Computed values

Within DFT (PBEsol), rhombohedral CdB2SiO6 (space group R-3) (remark: without LO-TO splitting) is found to have a highest zone-center phonon of 1246 cm-1.
orthorhombic silicon ditelluride (space group Ibam) ((001) plane strained biaxially by +1.5%, remaining dimensions unchanged) was studied in vdW-DF-cx (remark: without LO-TO splitting), where its highest zone-center phonon equals 395 cm-1.
Within r2SCAN meta-GGA, infinite-layer CaCuO2 (+0.75% strain applied along the [110] axis) (remark: without LO-TO splitting) is found to have a highest zone-center phonon of 592 cm-1. Experiment gives CaCuO2 (infinite-layer, P4/mmm) a highest zone-centre phonon of 573 cm⁻¹ (film, 300 K, infrared reflectivity).
Within HSEsol, orthorhombic BaCa2S3 (space group Immm) (remark: without LO-TO splitting) is found to have a highest zone-center phonon of 259 cm-1.
Within HSE06 hybrid DFT, rhombohedral PdAu2Sn4 (space group R-3m) (+3% strain applied along the [0001] axis) (remark: without LO-TO splitting) is found to have a highest zone-center phonon of 159 cm-1.
Within DFT (PBEsol), tetragonal CuAsN2 (space group I-42d) (remark: without LO-TO splitting) is found to have a highest zone-center phonon of 704 cm-1.
monoclinic SrCaCdTeO6 (space group Cm) was studied in HSEsol+SOC (remark: without LO-TO splitting), where its highest zone-center phonon equals 764 cm-1.
tetragonal CaZrIr2 (space group P4/mmm) (biaxial ε_∥ = -4.5%, (001) plane) was studied in DFT (PBEsol) (remark: without LO-TO splitting), where its highest zone-center phonon equals 251 cm-1.
Within HSE06 hybrid DFT, Tl2SnZn2Te4 (space group C2/m) (on the lattice of Cs2SnZn2Te4) (remark: without LO-TO splitting) is found to have a highest zone-center phonon of 176 cm-1.
Within DFT (PBEsol), cubic magnesium silicide (space group Fm-3m) ((111) plane strained biaxially by +2%, remaining dimensions unchanged) (remark: without LO-TO splitting) is found to have a highest zone-center phonon of 276 cm-1. As measured, unstrained Mg2Si (Fm-3m) has a highest zone-centre phonon of 267 cm⁻¹ (at 300 K).
B19 VPt (space group Pmma) (+1.5% strain applied along the [001] axis) was studied in r2SCAN meta-GGA (remark: without LO-TO splitting), where its highest zone-center phonon equals 245 cm-1.
Within r2SCAN+D3(BJ), trigonal KInSe2 (space group P-3m1) (at the lattice parameters of KScSe2) (remark: without LO-TO splitting) is found to have a highest zone-center phonon of 209 cm-1.
cubic Ba3MgN (space group Pm-3m) was studied in PET-MAD-S 1.6 (machine-learned potential) (remark: without LO-TO splitting), where its highest zone-center phonon equals 147 cm-1.
rhombohedral VTiCN (space group R3m) (under 2.5 GPa) was studied in GFN1-xTB (tight binding) (remark: without LO-TO splitting), where its highest zone-center phonon equals 573 cm-1.
Within DFT (PBEsol), monoclinic NaAgAsCl6 (space group C2) (remark: without LO-TO splitting) is found to have a highest zone-center phonon of 286 cm-1.
Within PET-MAD-S 1.6+D3(BJ) (machine-learned potential), rhombohedral Be2HgZnS4 (space group R3m) (remark: without LO-TO splitting) is found to have a highest zone-center phonon of 651 cm-1.
monoclinic CsRbGe2F6 (space group Pm) (at the lattice parameters of CsKGe2F6) was studied in HSE06 hybrid DFT (remark: without LO-TO splitting), where its highest zone-center phonon equals 565 cm-1.
tetragonal Tl2NiBr5 (space group I4mm) was studied in r2SCAN meta-GGA (remark: without LO-TO splitting), where its highest zone-center phonon equals 275 cm-1.
Within PET-OMAD-S (machine-learned potential), tetragonal CaAl2Se4 (space group I-42m) (remark: without LO-TO splitting) is found to have a highest zone-center phonon of 412 cm-1.
Within DFT (PBEsol), TaMoRh6 (space group P-6m2) (remark: without LO-TO splitting) is found to have a highest zone-center phonon of 252 cm-1.
orthorhombic BaGa2S2Se2 (space group Cccm) was studied in PET-OMAD-S (machine-learned potential) (remark: without LO-TO splitting), where its highest zone-center phonon equals 358 cm-1.
Al2Te5 (space group Cc) (on the lattice of In2Te5) was studied in rVV10 (remark: without LO-TO splitting), where its highest zone-center phonon equals 348 cm-1.
trigonal Li3LaAs2 (space group P-3m1) was studied in r2SCAN meta-GGA (remark: without LO-TO splitting), where its highest zone-center phonon equals 410 cm-1.
Within HSE06 hybrid DFT, hexagonal Fe3Sn2Pb (space group P-6m2) (remark: without LO-TO splitting) is found to have a highest zone-center phonon of 252 cm-1.